formula, space group, case, expt., method, remark, result
Au₂InAlTe₄, I-4, -, -, r²SCAN, -, atomic volume 31.6 Å^3/atom
Sn₃As₄, I-42m, -, -, r2SCAN+rVV10, -, mass per unit volume 5.65 g/cc; ΔE vs. competing phases 18 meV/atom; cohesion energy 3.30 eV atom⁻¹
AgTiO(AsO4), Pna21, (001) surface, -, r2SCAN+rVV10, may be polar, surface energy 1.06 J m⁻²
GaN, P63mc, temperature: 300, "GaN (wurtzite, P63mc): thermal conductivity = 215 W/(m K) (in the basal plane, low defect density, natural isotopes), thermal conductivity = 225 W/(m K) (along c, low defect density, natural isotopes)", "Boltzmann equation in PET-MAD, on a structure that the potential relaxed and DFT didn't", -, "off-diagonal fraction κOD/κL at room temperature (phonon Boltzmann transport, MLFF) 0.09 %; four-phonon scattering rate normalized to the total rate for heat-carrying phonons at room temperature (BTE with MLP force constants) 5.8 %; MFP below which phonons contribute 50% of κ_lat at room temperature (ML potential, BTE) 250.5 nm; lattice thermal conductivity κa at room temperature (Boltzmann transport, ML potential) 179.60 W m-1 K-1; κph,b (300 K, MLIP + BTE) 179.60 W m-1 K-1; lattice thermal conductivity along the c axis at room temperature (BTE, MLIP) 146.50 W m-1 K-1"
BiF3, R-3c, -, -, r²SCAN, -, theoretical Eg 3.58 eV
Li₂BaGaAlO₂N₂, P2/m, -, -, DFT-LDA, -, theoretical Eg 2.42 eV
LuNi2B2C, I4/mmm, "(213) surface, no spin", -, r²SCAN, -, surface energy 2.17 J m⁻²
KNa₂Au₂, P4₂/mnm, -, -, "a learned potential, on a structure that the potential relaxed and DFT didn't", -, "V_MLIP (MLIP-relaxed geometry, not DFT-relaxed) 26.83 Å^3/atom; MLIP formation energy (MLIP-relaxed structure, no DFT relaxation) -0.072 eV atom⁻¹; energy relative to competing phases from a machine-learning potential, on a geometry optimized with the potential but not with DFT 105 meV/atom"
HgZnTe₂, Pna2₁, -, -, r²SCAN, -, magnetic moment per atom 0.00 Bohr magnetons per atom
hafnium nitride, P6₃/mmc, -, HfN (Fm-3m): volume = 11.53 Å³/atom (diffraction), r²SCAN, -, atomic volume 11.8 Å^3/atom
Sn₂SbSe, R-3m, -, -, r²SCAN, -, compression modulus 55 GPa
aluminum antimonide, P6₃mc, -, "AlSb (zincblende, F-43m): smallest direct gap = 2.22 eV", r2SCAN+rVV10, -, "theoretical smallest direct band-gap energy Eg,dir 1.55 eV"
Cs₂WO₂Cl₂F₂, Imm2, -, -, r²SCAN, -, atomic volume 23.7 Å^3/atom
CaYbSi, F-43m, -, -, r2SCAN+rVV10, the magnetic order is undecided, magnetic moment per atom 0.04 Bohr magnetons per atom
gadolinium oxide, C2/m, -, -, r²SCAN, -, min. optical phonon freq. (Γ point) 31 cm^-1
Ca₈YBiS₄F₁₄, P4mm, -, -, r2SCAN+rVV10, -, magnetic moment per atom 0.00 Bohr magnetons per atom